Simulation summary

r²SCAN run on EuAgTeF (P4/nmm), uniaxial [110] strain of +3% finished: maximum spin magnetic moment on a single atom = 6.587 Bohr magnetons, elastic strain energy = 2.918 meV/atom, uniaxial stress σ (positive in tension) = 1.456 GPa
MGGAC run on Cs4CrS4 (I-42m) finished: maximum spin magnetic moment on a single atom = 2.040 Bohr magnetons
LAK run on cubic perovskite BaVO3, uniaxial [111] strain of +1.5% (remark: doubtful) finished: maximum spin magnetic moment on a single atom = 1.070 Bohr magnetons
WC run on HfCrRuAl (F-43m), (111) in-plane biaxial strain of +0.8% finished: maximum spin magnetic moment on a single atom = 2.786 Bohr magnetons
r²SCAN run on NiTa2Cl12 (P-1) finished: maximum spin magnetic moment on a single atom = 1.608 Bohr magnetons
r²SCAN run on CaNiAl3O7 (Cmme) finished: maximum spin magnetic moment on a single atom = 0.990 Bohr magnetons
rSCAN run on NaBaVF6 (P312), -0.5% biaxial strain in the (0001) plane finished: maximum spin magnetic moment on a single atom = 1.821 Bohr magnetons
GGA-PBEsol run on Na2CuF4 (P21/c), (010) in-plane biaxial strain of +2.4%, no out-of-plane cell relaxation finished: maximum spin magnetic moment on a single atom = 0.701 Bohr magnetons, average in-plane stress (σ_xx + σ_yy)/2 (tensile > 0) = 2.388 GPa
HISS run on LuMoO4 (I41/amd) finished: maximum spin magnetic moment on a single atom = 0.452 Bohr magnetons
HSE06 run on C10H14FeN4O12 (P-1), external pressure of 8 GPa finished: maximum spin magnetic moment on a single atom = 3.588 Bohr magnetons
r²SCAN run on MgVF6 (C2/m), (100) in-plane biaxial strain of +2% finished: maximum spin magnetic moment on a single atom = 0.836 Bohr magnetons, elastic strain energy = 2.992 meV/atom, average in-plane stress (σ_xx + σ_yy)/2 (tensile > 0) = 1.748 GPa
r²SCAN run on KGeVCl6 (C2), +−+− spin arrangement finished: maximum spin magnetic moment on a single atom = 2.033 Bohr magnetons, energy relative to the ferromagnetically initialized solution = 83.46 meV per V atom
HSE06 run on Ag3RuF7 (Cm) finished: maximum spin magnetic moment on a single atom = 1.367 Bohr magnetons
HSE03 run on Au4MnTe4 (I-42m) finished: maximum spin magnetic moment on a single atom = 4.394 Bohr magnetons
r²SCAN run on β-O finished: maximum spin magnetic moment on a single atom = 0.598 Bohr magnetons
HSE06 run on V2AgO6 (P-1), external pressure of 6 GPa (remark: doubtful: the run may have ended in a false, metastable or unconverged electronic or spin state) finished: maximum spin magnetic moment on a single atom = 0.151 Bohr magnetons
r²SCAN run on MgMn3SeSTe2 (Cm) finished: maximum spin magnetic moment on a single atom = 4.465 Bohr magnetons
LDA+U run on Tl2FeF5 (P4/mmm) finished: maximum spin magnetic moment on a single atom = 4.266 Bohr magnetons
HSE06 run on SrMnWO6 (P312) finished: maximum spin magnetic moment on a single atom = 2.763 Bohr magnetons
r²SCAN+rVV10 run on ilmenite-type MnGeO3 (R-3), (0001) in-plane biaxial strain of -1% finished: maximum spin magnetic moment on a single atom = 4.497 Bohr magnetons [experiment: unstrained MnGeO3 (R-3): ordered moment 4.6 μB (for Mn, 4.2 K, time-of-flight neutron powder diffraction)]
PBEsol+U run on Rb2VF4 (I4/mmm), spin spiral, turn angle 120° finished: maximum spin magnetic moment on a single atom = 2.226 Bohr magnetons, energy relative to the ferromagnetically initialized solution = -19.09 meV per V atom
SCAN run on LiCrO2 (C2/m), (001) in-plane biaxial strain of +1.5% finished: maximum spin magnetic moment on a single atom = 2.769 Bohr magnetons [experiment: unstrained LiCrO2 (R-3m): ordered moment 2.68 μB (for Cr, give or take 0.13)]
GGA-PBEsol run on LiFeHfTiO6 (R3) finished: maximum spin magnetic moment on a single atom = 3.933 Bohr magnetons
optB88-vdW run on C10H10FeN4O10 (P-1) finished: maximum spin magnetic moment on a single atom = 1.888 Bohr magnetons
r²SCAN run on La2Ni2O5 (C2/c), at 4 GPa finished: maximum spin magnetic moment on a single atom = 1.577 Bohr magnetons
LAK run on Ca2FeBiO6 (C2/m) (remark: not the ground state) finished: maximum spin magnetic moment on a single atom = 4.127 Bohr magnetons
r²SCAN run on Sr2CoB2O6 (C2/m) finished: maximum spin magnetic moment on a single atom = 2.705 Bohr magnetons
AM05 run on LiCrS2 (C2/m), external pressure of 3 GPa finished: maximum spin magnetic moment on a single atom = 2.614 Bohr magnetons [experiment: LiCrS2 (P-3m1) at ambient pressure: ordered moment 2.26 μB (for Cr, by neutron scattering)]
HSEsol run on Nb2MoReS8 (P3m1) finished: maximum spin magnetic moment on a single atom = 0.329 Bohr magnetons
MS-PBEl run on Sr2FeNbO6 (C2/m), -1.2% uniaxial strain along [010] (remark: not the ground state) finished: maximum spin magnetic moment on a single atom = 0.987 Bohr magnetons
PBEsol+U run on Mg4MnSe4Te (I-4) finished: maximum spin magnetic moment on a single atom = 4.549 Bohr magnetons
r²SCAN run on RbCrF3 (C2/m) finished: maximum spin magnetic moment on a single atom = 3.751 Bohr magnetons